First-principles data

B20 manganese silicide (No. 198), +1.2% uniaxial strain along [110] by DFT (PBEsol) → average DOS within approximately ±0.2 eV of the Fermi level 0.673 states/eV per atom, spin polarization near E_F -40.24 %, largest local magnetic moment (spin contribution) 0.989 μB, E_strain 1.758 meV/atom, uniaxial tensile stress (negative in compression) 4.382 GPa; vs experiment: unstrained MnSi (cubic B20, P213): ordered moment = 0.4 μB (for Mn, helimagnetic ordered state)
NbCo6Ge3Si3 (P6mm), +3% shear strain between [0001] and [1-100] by DFT (PBE) → computed energy band gap 0.00 eV
ordered Ge0.75Sn0.25 (No. 115), -2% biaxial strain in the (100) plane by DFT (PBE) → cell volume per atom 26.1 Å3/atom
ordered Mg0.25Zn0.75O (No. 25), -1.5% biaxial strain in the (001) plane by DFT (PBE) → longest O bond length in the first coordination shell 2.006 angstrom, strain perpendicular to the (001) plane 2.165 %
BaYMn2O5 (P4/mmm), +2.4% uniaxial strain along [001] by BLYP (remark: not the ground state) → average DOS within approximately ±0.2 eV of the Fermi level 0.265 states/eV per atom, spin polarization near E_F 20.70 %, largest local magnetic moment (spin contribution) 3.639 μB; vs experiment: unstrained BaYMn2O5 (P4/nmm): ordered moment = 3.91 μB (for Mn, powder neutron diffraction)
GaGeSbTe4 (No. 119) by DFT-LDA → average DOS within approximately ±0.2 eV of the Fermi level 0.517 states/eV per atom
rubidium cobalt indium fluoride (RbCoInF6) (No. 74) by PBE+U → net spin moment 0.00 μ_B/atom
LiZn2InS4 (I-42m), at 0.5 GPa by r2SCAN meta-GGA → harmonic average of the effective mass of holes over crystal directions 0.490 m0
WS3 (P4/nmm) by AM05 (remark: doubtful: it relaxed to a cell whose proportions differ from the given one's by over 8%) → ΔH_f -0.10 eV/atom
hexagonal magnesium diboride by PET-OMAD-S (machine-learned potential) → C44 67.89 GPa, ν (Hill average) 0.185, aggregate compressional wave velocity V_P 10.84 km/s, v_t (polycrystal) 6.740 km/s, elastic Debye temperature θ_D 1045 K; vs experiment: Poisson's ratio = 0.181 (ceramic, resonant ultrasound spectroscopy), Debye temperature = 750 K (AlB2 type, calorimetric, specific heat)
NbGa3 (I4/mmm) by DFT (PBEsol) → cell volume per atom 15.6 Å3/atom; vs experiment: volume = 15.65 Å³/atom (293 K, diffraction)
1T-hafnium(IV) sulfide, +3% biaxial strain in the (0001) plane by PBE+D3(BJ) → total (electronic + ionic) dielectric constant 31.3; vs experiment: unstrained HfS2 (CdI2 type, P-3m1): static permittivity = 23.1 (in the basal plane, 298 K, from oscillator fit to reflectance, infrared reflectance)
bismuth manganese iron oxide (Bi2MnFeO6) (No. 146) by DFT (PBE) → average DOS within approximately ±0.2 eV of the Fermi level 0.384 states/eV per atom, spin polarization near E_F -100 %, largest local magnetic moment (spin contribution) 3.689 μB
YSc2InN4 (I-4m2) by r2SCAN+D3(BJ) (remark: doubtful) → mean high-frequency relative permittivity 8.870, orientationally averaged refractive index in the long-wavelength limit 2.978
rutile-type zinc(II) fluoride by GW (G0W0 from PBE) → computed energy band gap 6.86 eV; vs experiment: band gap = 7.0 eV
titanium tantalum niobium nitride (TiTa2NbN4) (No. 10), at 3 GPa by DFT (PBE) → cell volume per atom 10.4 Å3/atom
CdB2ZrO6 (No. 148), +1% biaxial strain in the (0001) plane by DFT (PBE) → electron band mass 0.65 m0
ordered Hf0.75Zr0.25O2 (No. 115), +1.6% biaxial strain in the (100) plane, other dimensions held by BLYP → harmonic average of the effective mass of holes over crystal directions 1.264 m0
lithium calcium nitride (LiCaN) (No. 62), -1% biaxial strain in the (001) plane by HSE06@PBE → computed energy band gap 2.57 eV
alpha-manganese monotelluride (No. 194), -1% biaxial strain in the (0001) plane by PET-OMat-S (machine-learned potential) (remark: doubtful: it relaxed to a cell whose proportions differ from the given one's by over 8%) → E_strain 0.990 meV/atom, average in-plane stress (σ_xx + σ_yy)/2 (tensile > 0) -0.530 GPa
Mn-Fe-Co compound MnFeCo2 (No. 99), +1% uniaxial strain along [100] by PET-OMat-S (machine-learned potential) → cell volume per atom 11.0 Å3/atom
zirconium oxide (ZrO2) (No. 137), +3% biaxial strain in the (001) plane by DFT (PBE) → a 3.731 angstrom, lattice constant c 5.226 angstrom, ρ 5.624 g/cm³, average nearest-neighbor distance 2.108 angstrom, minimum first-shell distance around Zr 2.108 angstrom, longest Zr bond length in the first coordination shell 2.108 angstrom; vs experiment: unstrained ZrO2 (tetragonal, P42/nmc): a = 5.11 Å (face-centred fluorite-type cell), density = 6.1 g/cm³
ordered InP0.2As0.8 (No. 160) by r2SCAN meta-GGA → computed energy band gap 0.26 eV
ordered NbS0.5Se1.5 (No. 156) by PBE+D3(BJ) → cell volume per atom 20.6 Å3/atom
niobium monophosphide (NbP) (No. 194), started as NiAs type by WC (remark: doubtful) → avg. Fermi velocity v_F 3.119 10⁵ m/s
ordered W0.25Mo0.75S2 (No. 187), +0.75% uniaxial strain along [11-20] by PBE+D3(BJ) → cell volume per atom 17.4 Å3/atom
yttrium silver manganese oxide (Y2Ag2Mn3O10) (No. 139) by PBE+U → net spin moment 0.53 μ_B/atom
ordered Hf0.5Zr0.5NbN2 (No. 47), +2.25% biaxial strain in the (100) plane by MACE-MPA-0 (machine-learned potential) → E_strain 13.80 meV/atom, average in-plane stress (σ_xx + σ_yy)/2 (tensile > 0) 8.456 GPa
ordered In0.75Ga0.25Sb0.25As0.75 (No. 6), -2.25% biaxial strain in the (001) plane by WC → cell volume per atom 27.5 Å3/atom
hafnium molybdenum nitride (Hf2MoN3) (No. 164) by PET-OMAD-S (machine-learned potential) → cell volume per atom 10.9 Å3/atom
In4BP3Sb2 (No. 160) by vdW-DF2 → cell volume per atom 30.3 Å3/atom
ordered Mg0.5Zn0.5SnO3 (No. 146), +1.2% biaxial strain in the (0001) plane by MACE-MPA-0 (machine-learned potential) → cell volume per atom 12.0 Å3/atom